MoNbS3Se [P3m1], +3.6% (0001) biaxial strain by PBE+D3(BJ) => length of lattice vector a 3.368 angstrom, c-axis length 12.03 angstrom, D_calc 5.116 g/cm³, mean nearest-neighbour distance 2.481 angstrom, min. Nb–1NN distance 2.462 angstrom, largest Nb–ligand distance in the first coordination shell 2.601 angstrom
orthorhombic perovskite strontium zirconate [Pnma], +1.5% uniaxial strain parallel to [010] by PET-OMat-S+D3(BJ) (machine-learned potential) => atomic volume 14.0 A^3/atom [experimental value: unstrained SrZrO3 (Pnma): volume 13.79 Å³/atom (diffraction)]
K2ReCl3Br3 [R3m] by HSE06@PBE => total magnetic moment per atom 0.33 μ_B/atom
Cl6FeSc, sheet by HSE06 => ionization energy 8.72 eV
O4TaV [P-4m2] by r²SCAN => reciprocal of the direction-averaged inverse hole effective mass 2.817 m0, max. atomic spin moment m_s 1.864 μ_B
ordered Hf0.75Zr0.25 [Pmm2] by PBEsol => length of lattice vector a 3.170 angstrom, cell parameter along the b axis 5.024 angstrom, c-axis length 5.481 angstrom, D_calc 11.92 g/cm³, mean nearest-neighbour distance 3.105 angstrom, min. Hf–1NN distance 3.102 angstrom
GeSb2SeTe3, sheet, ε_biax = +4% in plane by PBEsol => mean nearest-neighbour distance 2.937 angstrom, distance between the outermost atomic planes 10.45 angstrom, min. Sb–1NN distance 3.000 angstrom, largest Sb–ligand distance in the first coordination shell 3.167 angstrom
Co3Fe4Pd [Im-3m], -1.5% uniaxial strain parallel to [111] by LDA => density of states within about 0.2 eV of the Fermi energy 1.204 states/eV per atom, near-E_F spin polarization -74.85 %, max. atomic spin moment m_s 2.622 μ_B, strain-induced change in total energy 2.749 meV/atom, applied uniaxial stress (σ > 0 for tension) -5.511 GPa
B1 titanium carbide, -2% uniaxial strain parallel to [001] by PBEsol => density of states within about 0.2 eV of the Fermi energy 0.148 states/eV per atom, strain-induced change in total energy 7.410 meV/atom, applied uniaxial stress (σ > 0 for tension) -11.39 GPa
ordered SrBr1.5I0.5 [P-6m2], +2.25% (10-10) biaxial strain by LDA => lowest zone-centre optic mode frequency (negative when imaginary) 16.86 1/cm, direction-averaged optical dielectric constant 2.838, direction-averaged n(0) 1.685
TiV2NbO8 [Cmmm], -1% uniaxial strain along [100] by PBE => density of states within about 0.4 eV of the Fermi energy 0.452 states/eV per atom, near-E_F spin polarization 92.28 %, max. atomic spin moment m_s 1.353 μ_B, strain-induced change in total energy 1.537 meV/atom, applied uniaxial stress (σ > 0 for tension) -4.334 GPa
N6NbTa5 [P-6] by PBEsol => density of states within about 0.4 eV of the Fermi energy 0.107 states/eV per atom
B6Co2La3Rh6 [Fmmm] by PBE => formation energy per atom -0.62 eV per atom
tellurium [Cmmm] by PBE+D3(BJ) => D_calc 6.763 g/cm³, mean nearest-neighbour distance 3.150 angstrom, length of lattice vector a 4.425 angstrom, cell parameter along the b axis 4.487 angstrom, c-axis length 3.156 angstrom, shortest distance between tellurium and a neighbouring atom 3.150 angstrom [experimental value: Te (hcp): density 6240 kg/m³]
yttrium nickelate [R-3c] by PBEsol => D_calc 6.396 g/cm³, mean nearest-neighbour distance 1.971 angstrom, length of lattice vector a 5.356 angstrom, c-axis length 12.26 angstrom, average of the 9 shortest interatomic distances from the Y site 2.477 angstrom
ordered Ga0.5Al1.5O3 [R3], +1.6% (0001) biaxial strain by PBE => length of lattice vector a 4.950 angstrom, c-axis length 13.13 angstrom, D_calc 4.408 g/cm³, mean nearest-neighbour distance 1.905 angstrom, min. Al–1NN distance 1.898 angstrom, largest Al–ligand distance in the first coordination shell 2.018 angstrom